Computed values

wurtzite aluminium antimonide in P6₃mc, biaxially strained by +1% in the (112̄0) plane, cell otherwise fixed by GW (G0W0@PBEsol) => calculated band gap 1.44 eV [measured: unstrained AlSb (sphalerite, F-43m): band gap = 1.58 eV (300 K, indirect)]
monoclinic Cr₃Se₄, uniaxial strain ∥ [010]: +1.6% by PBE => unit-cell edge length a 13.28 Å, unit-cell parameter b 3.732 Å, unit cell dimension c 6.404 Å, density 5.559 g/cm^3, average nearest-neighbor distance ⟨d_NN⟩ 2.550 Å, d_min(Se–first shell) 2.513 Å [measured: Cr3Se4 (C2/m): b = 3.607 Å (diffraction, on the paper's own axes); unstrained Cr3Se4 (monoclinic, NiAs-related, C2/m): density = 5.818 g/cm³ (X-ray density, X-ray diffraction)]